CaSnS2 (I41/amd); vdW-DF-cx; E_f -1.37 eV per atom
ScMg (Fd-3m); r2SCAN (remark: the magnetic order is undecided); maximum atomic magnetic moment μ_max 0.16 Bohr magnetons; saturation magnetic polarisation J_s 0.00 T; abs(P(E_F)) 0.0 %; energy change from FM to the most stable non-FM ordering -4 meV per magnetic atom
SnI2 (Cmc21); optB86b-vdW; calculated smallest valence-to-conduction band separation at the same k-point 1.56 eV [measured: SnI2 (layered 2H-PbI2 type (1T) monolayer, P-3m1): band gap = 2.94 eV (monolayer, film, scanning tunnelling spectroscopy)]
NO3Cl (P21); vdW-DF3-opt2; crystallographic density D_x 1.99 g/cm^3